BCa<sub>3</sub>Ir<sub>2</sub> (C2/c); MVS; near-Fermi-level density of states (DOS, window half-width ≈ 0.4 eV) 0.441 states/eV per atom
Cu<sub>3</sub>S<sub>5</sub>Sr<sub>2</sub> (Immm); DFT-r2SCAN; near-Fermi-level density of states (DOS, window half-width ≈ 0.4 eV) 0.380 states/eV per atom
IrY<sub>3</sub>(010) (Pnma), 13.8 Å thin film; optPBE-vdW; theoretical E<sub>g</sub> 0.0 eV; vs expt.: bulk IrY3 (Pnma): band gap = 0 eV (metallic, no gap)
AlCu<sub>4</sub> (C2/m); DFT-PBEsol; near-Fermi-level density of states (DOS, window half-width ≈ 0.4 eV) 0.313 states/eV per atom
Pb3SnS4 (Cmmm), Al substituting for Pb (site 2 of 2), 1 in 12; DFT (LDA); substitutional energy -0.3 eV
GaInSeTe (P6<sub>3</sub>mc), sheet, 1-layer-thick film; DFT (LDA) (remark: doubtful); electron affinity χ 4.5 eV
SeTeZn<sub>2</sub> (P3m1), Cl<sub>Te</sub> center (site 3 of 4), substitution level 1/12; DFT (LDA) (remark: doubtful: it includes the strain energy of another functional's geometry); substitutional energy 0.3 eV
GaBAs2 (Fmm2); DFT-PBEsol; theoretical max. energy gap near E<sub>F</sub> 0.479 eV; theoretical E<sub>LUMO</sub> − E<sub>HOMO</sub> 0.479 eV
C<sub>6</sub>Ti<sub>3</sub>VZr<sub>2</sub> (P4/mmm), Ta<sub>Zr</sub> center, substitution level 1/8; r2SCAN+SOC (remark: doubtful: it includes the strain energy of another functional's geometry); substitutional energy -0.4 eV
Ni<sub>4</sub>O<sub>5</sub>Zn, (001) film, approximately 7 Å thick, {110} in cubic notation; PBEsol+SOC (remark: not the ground state); near-Fermi-level density of states (DOS, window half-width ≈ 0.2 eV) 0.670 states/eV per atom; maximum local spin moment 1.283 μ_B; magnitude of the largest atomic orbital magnetic moment 0.168 μ_B
BaGeMg (P2<sub>1</sub>3); r2SCAN+D3(BJ)-ATM (remark: doubtful); CBM effective mass 0.63 m_0
CdHgTe<sub>2</sub>(110) (I-42d), 9.2 Å thin film; DFT-HSE06; VBM depth below vacuum 5.5 eV
Ga<sub>2</sub>SSe<sub>2</sub> (Cm), V<sub>S</sub><sup>0</sup> center, relative to the pure elements, supercell of 30 atoms; DFT-PBEsol; formation energy 2.8 eV
Ga<sub>3</sub>Mn<sub>2</sub>Ti, (100) film, ~8 Å slab cut parallel to {110} of the tetragonal parent structure, with Sn occupying the outermost Ga sites; DFT-r2SCAN (remark: doubtful); magnetic moment per atom 1.0 μB/atom
CdGeO<sub>3</sub>(001) (C2/c), 10.5 Å thin film; DFT-HSE06; VBM depth below vacuum 7.5 eV
Cu<sub>8</sub>Ni<sub>4</sub>Sr (I4/mmm), Co<sub>Cu</sub> center (9-fold site), 6.25% Co substitution; DFT-r2SCAN; unit-cell edge length a 8.415 Å; cell parameter along the c axis 4.733 Å; doped-site bond distance d<sub>avg</sub>, averaged over the 9 nearest neighbours 2.537 Å; relative change in mean atomic volume -0.062 %
WMoS3Te (Cm), sheet, 1 layer; HSE06@PBE; theoretical E<sub>g</sub> 1.9 eV
triclinic CuO<sub>4</sub>W (P-1); OFR2 (remark: not the ground state); magnetic moment per atom 0.2 μB/atom
Zr4N3 (I4/mmm), neutral O interstitial, 35-atom cell; DFT-r2SCAN; maximum host-atom displacement 0.029 Å
Al<sub>8</sub>Cu<sub>2</sub>MoW (P312), In<sub>Al</sub> center (next to 6 Al, 3 Cu and 3 W), substitution level 1/24; vdW-DF3-opt1 (remark: doubtful: it includes the strain energy of another functional's geometry); substitutional energy 1.0 eV
C<sub>2</sub>Ge<sub>2</sub>Si<sub>3</sub>Sn (C2); DFT-r2SCAN; theoretical max. energy gap near E<sub>F</sub> 0.520 eV; theoretical E<sub>LUMO</sub> − E<sub>HOMO</sub> 0.520 eV
ScCuSe2 (P-3m1); DFT (LDA); volume per atom 18 Å³ per atom
CoGe<sub>2</sub>Nb(101) (P4/nmm), 13.5 Å thin film; DFT-r2SCAN; near-Fermi-level density of states (DOS, window half-width ≈ 0.2 eV) 0.548 states/eV per atom
Al<sub>3</sub>InP<sub>4</sub>(010) (Cm), 5.9 Å thin film; HISS (remark: doubtful: it includes the strain energy of another functional's geometry); surface energy per unit area 0.9 J/m^2
AlCo<sub>2</sub>Ru (Fm-3m); DFT-PBEsol; second-order elastic constant C<sub>12</sub> 189.8 GPa; second-order elastic constant C<sub>44</sub> 141.9 GPa; maximum local spin moment 1.491 μ_B; ν<sub>VRH</sub> 0.325; longitudinal wave speed c<sub>L</sub> in a polycrystal 6.250 km/s; polycrystalline transverse sound velocity 3.184 km/s
Be3Cd2Zn2Se7 (Cm); DFT-r2SCAN; unit-cell edge length a 6.805 Å; b-axis length 3.929 Å; cell parameter along the c axis 23.06 Å
CaIn<sub>5</sub>O<sub>8</sub> (F-43m), Pb<sub>In</sub> center (4-fold site), substitution level 1/20; TM; near-Fermi-level density of states (DOS, window half-width ≈ 0.4 eV) 0.075 states/eV per atom
stannite-type CdCu<sub>2</sub>SnTe<sub>4</sub>; DFT-HSE06 (remark: doubtful: the k-mesh, or the interpolation on it, may be too coarse); unit-cell edge length a 6.310 Å; cell parameter along the c axis 12.29 Å; vs expt.: a = 6.198, c = 12.256 Å (stannite, 300 K)
α′-Ag<sub>3</sub>In, Ti<sub>In</sub> center, substitution level 1/8; HISS; near-Fermi-level density of states (DOS, window half-width ≈ 0.4 eV) 0.276 states/eV per atom
AgAlO<sub>8</sub>Se<sub>2</sub> (C2/m), In<sub>Al</sub> center, substitution level 1/4; DFT-r2SCAN; substitutional energy 3.7 eV
Ba<sub>2</sub>Se<sub>4</sub>Si (P2<sub>1</sub>/m); DFT-HSE06; theoretical max. energy gap near E<sub>F</sub> 3.319 eV; theoretical E<sub>LUMO</sub> − E<sub>HOMO</sub> 3.319 eV
Cl<sub>2</sub>O<sub>2</sub>Pb<sub>2</sub>Sr (C2/m); TASK; theoretical E<sub>g</sub> 3.8 eV